Calculated properties

orthorhombic KUF4 (Pnma, orthorhombic) by DFT-r2SCAN → volume per atom 15.7 Å³ per atom
EuIn4 (C2/m) by DFT-PBE → volume per atom 28.3 Å³ per atom [observed: volume 27.29 Å³/atom (diffraction)]
Sr3Cu2Zn2P4 (P-3m1) by r2SCAN+rVV10 → volume per atom 20.3 Å³ per atom
RhPd2Pt5 (I4/mmm) by DFT-PBE → volume per atom 15.3 Å³ per atom
Eu3BeON2 (P4/mmm) by DFT-r2SCAN → volume per atom 15.8 Å³ per atom
BaSbBr (Pnma) by r2SCAN+rVV10 → volume per atom 33.8 Å³ per atom
orthorhombic CsPbBiF6 (Cmcm, orthorhombic) by DFT-r2SCAN → volume per atom 18.8 Å³ per atom
tetragonal KCuTe (P4/nmm, tetragonal) by r2SCAN+rVV10 → volume per atom 26.5 Å³ per atom [observed: KCuTe (P63/mmc): volume 28.57 Å³/atom (diffraction)]
tetragonal SrTc2P2 (I4/mmm, tetragonal) by DFT-PBE → volume per atom 18.7 Å³ per atom
Cs5I4Br (I4/m) by DFT-HSE06 → volume per atom 57.9 Å³ per atom
rhombohedral RbPF6 (R-3, rhombohedral) by DFT-r2SCAN → volume per atom 14.2 Å³ per atom
rhombohedral Pb2ZrSnO6 (R3m, rhombohedral) by r2SCANh → volume per atom 14.1 Å³ per atom
tetragonal Sr5Ge3 (I4/mcm, tetragonal) by DFT-r2SCAN → volume per atom 32.9 Å³ per atom [observed: volume 32.61 Å³/atom (298 K, diffraction)]
rhombohedral La2Au7Sb3 (R32, rhombohedral), spin-unpolarized by DFT-r2SCAN → volume per atom 23.3 Å³ per atom
monoclinic Hf4Fe5Co2Ni (P2, monoclinic) by DFT-r2SCAN → volume per atom 14.2 Å³ per atom
monoclinic RbNaV2O6 (C2/c, monoclinic) by DFT-r2SCAN → volume per atom 15.6 Å³ per atom
GaTe (R3m) by r2SCAN+D3 → volume per atom 30.4 Å³ per atom [observed: GaTe (C2/m): volume 29.94 Å³/atom (diffraction)]
BeSiN2 (Pmc21) by r2SCANh → volume per atom 8.2 Å³ per atom [observed: BeSiN2 (Pna21): volume 8.36 Å³/atom (diffraction)]
RbUF4 (Pbcm) by DFT-r2SCAN → volume per atom 17.7 Å³ per atom
Mn2FeCl6 (P42/mnm) by PBE+U → volume per atom 23.4 Å³ per atom
trigonal GdRh2Be2 (P-3m1, trigonal) by DFT-PBE → volume per atom 16.2 Å³ per atom
monoclinic Ra4Cu3TeO12 (C2/m, monoclinic) by DFT-r2SCAN → volume per atom 14.2 Å³ per atom
monoclinic NiNbO3F (Cc, monoclinic) by r2SCAN+U → volume per atom 11.4 Å³ per atom
hexagonal RbAu5 (P6/mmm, hexagonal) by DFT-r2SCAN → volume per atom 21.9 Å³ per atom [observed: volume 21.29 Å³/atom (diffraction)]
hexagonal U2Ni3Si (P6_3/mmc, hexagonal) by DFT-r2SCAN → volume per atom 14.7 Å³ per atom
HfZrS4 (Imma) by r2SCAN+rVV10 → volume per atom 23.0 Å³ per atom
monoclinic ScNbFeSi2 (C2/m, monoclinic) by DFT-r2SCAN → volume per atom 15.1 Å³ per atom
orthorhombic Rb2KFeF5 (Fmmm, orthorhombic) by r2SCAN+U → volume per atom 18.2 Å³ per atom
trigonal U9C3P2S4 (P-3m1, trigonal) by DFT-r2SCAN → volume per atom 20.1 Å³ per atom
Re2B (P63/mmc) by DFT-r2SCAN → volume per atom 12.0 Å³ per atom
orthorhombic CsHgIrF6 (Imma, orthorhombic) by DFT-r2SCAN → volume per atom 18.1 Å³ per atom
tetragonal ScW8N (P4/nmm, tetragonal) by DFT-r2SCAN → volume per atom 15.1 Å³ per atom